Crystal & Symmetry & Case & Theory & Remark & Result & measured \\
\hline
orthorhombic W2CuPt & Pmmm & - & r²SCAN & - & V/N 15 Å³ per atom & - \\
Mo2SiGe & Cmmm & - & OFR2 & - & formation energy 0.1 eV per atom & - \\
orthorhombic BaPdIn2 & Cmcm & - & optB88-vdW & - & D(E) averaged from about 0.2 eV below to about 0.2 eV above E_F 0.667 states/eV per atom & - \\
Mn6Zn2CN & Fm-3m & - & GGA-PBEsol & doubtful: two programs disagree under PBEsol & V/N 11 Å³ per atom & - \\
rhombohedral RbAg2YCl6 & R-3 & - & evGW@r2SCAN & - & calculated smallest valence-to-conduction band gap at the same k-point 6.520 eV & - \\
trigonal B6Sb5P & P31m & [11-20]–[0001] shear strain: +1.5% & LDA & - & calculated E_gap 0.8 eV & - \\
orthorhombic Ba3Sr & Cmmm & - & LDA & doubtful & mean Fermi velocity ⟨v_F⟩ 2.947 10⁵ m/s & - \\
hexagonal Li2TaNbO4 & P-6m2 & superlattice with 1/1 periodicity & LDA & - & formation energy -2.7 eV per atom & - \\
As3PS6 & Pm & - & r2SCAN+D3(BJ) & - & m_e* 0.30 m0 & - \\
tetragonal Ag4Cl3Br & I-42m & - & GFN1-xTB (tight binding) & - & V/N 29 Å³ per atom & - \\
tetragonal HfSnTe4 & I-4 & - & PET-OMAD-S (machine-learned potential) & without LO-TO splitting & maximum zone-center phonon frequency (no LO-TO splitting) 193 cm⁻¹ & - \\
FeB-type MnB & - & under biaxial strain of +2% in the (100) plane & LDA & - & D(E) averaged from about 0.2 eV below to about 0.2 eV above E_F 0.358 states/eV per atom; DOS spin polarization near E_F 15.37 %; largest local magnetic moment (spin contribution) 2.087 μB & - \\
orthorhombic SiSe2 & Ibam & under 2 GPa & r2SCAN+D3(BJ) & - & cell parameter a 5.712 Å; c-axis length 5.762 Å; density 4.111 g cm⁻³; average nearest-neighbor distance 2.271 Å; minimum first-shell coordination distance d_min of Si 2.271 Å; maximum distance from Si to its first-shell neighbors 2.271 Å & SiSe2 (Ibam): a = 6.003 Å (quoted from Pearson's Handbook, on the paper's own axes); SiSe2 (Ibam) at ambient pressure: density = 3.65 g/cm³ \\
triclinic Ba2Sr2Ti2Te7Se & P1 & - & GGA-PBEsol & - & formation energy -1.3 eV per atom & - \\
Cd3SnSe4 & I-42m & - & LDA & - & directional harmonic mean hole mass ⟨1/m_h*⟩⁻¹ 0.681 m0 & - \\
CrIr3 & Pm-3m & +3% uniaxial strain along [111], other dimensions held & optB86b-vdW & - & total magnetic moment per atom 0.3 μB/atom & - \\
tetragonal CsNaCdS2 & I-4m2 & - & PET-OMAD-S (machine-learned potential) & - & G_VRH 13.05 GPa; Young's modulus (Voigt–Reuss–Hill average) 32.84 GPa; c11 55.29 GPa; c12 12.19 GPa; c13 9.41 GPa; c33 35.81 GPa & - \\
orthorhombic GaAl3Sb4 & Pmm2 & - & PET-MAD-S 1.6 (machine-learned potential) & - & formation energy -0.3 eV per atom & - \\
tetragonal V4Ru6ZnIn & I4/mmm & - & HSE & - & calculated E_gap 0.0 eV & - \\
tetragonal Li2NaAuO & P4/mmm & - & PBEsol+D3 & doubtful & m_e* 0.28 m0 & - \\
stannite Cu2ZnSiS4 & - & - & r²SCAN & - & directional harmonic mean hole mass ⟨1/m_h*⟩⁻¹ 0.605 m0 & - \\
rhombohedral LiPbSeI & R3m & - & GGA-PBEsol & without LO-TO splitting & maximum zone-center phonon frequency (no LO-TO splitting) 224 cm⁻¹ & - \\
Hf2ZrSe4Te2 & P3m1 & at 1 GPa & r2SCAN+rVV10 & without LO-TO splitting & maximum zone-center phonon frequency (no LO-TO splitting) 254 cm⁻¹ & - \\
orthorhombic Ga5AlSb6 & Pmm2 & - & r²SCAN & - & calculated smallest valence-to-conduction band gap at the same k-point 0.615 eV & - \\
TiRh3 & Pm-3m & - & r2SCAN-L & - & D(E) averaged from about 0.2 eV below to about 0.2 eV above E_F 0.934 states/eV per atom; mean Fermi velocity ⟨v_F⟩ 4.008 10⁵ m/s & - \\
tetragonal Ca8SnGeP2 & I4/mmm & under 1 GPa & LDA & - & lowest optical phonon frequency at Γ (imaginary shown as negative) 83.95 cm⁻¹ & - \\
rhombohedral CdAt2 & R-3m & under 2 GPa & r2SCAN+D3(BJ) & without LO-TO splitting & maximum zone-center phonon frequency (no LO-TO splitting) 129 cm⁻¹ & - \\
hexagonal Y3Ir2CuAl3 & P-62m & - & r²SCAN & - & V/N 19 Å³ per atom & - \\
cubic CaYCuGa & F-43m & - & r²SCAN & - & V/N 22 Å³ per atom & - \\
tetragonal BiScO2S & P4mm & - & GGA-PBEsol & - & static dielectric constant κ 78 & - \\
Rb2NaZnF6 & Fm-3m & - & rMS-RPBEl & - & calculated E_gap 0.0 eV & - \\
cubic MgZn3Se4 & P-43m & - & GGA-PBEsol & - & directional harmonic mean hole mass ⟨1/m_h*⟩⁻¹ 0.275 m0; G_VRH 23.64 GPa; Young's modulus (Voigt–Reuss–Hill average) 62.74 GPa; c11 79.98 GPa; c12 50.63 GPa & - \\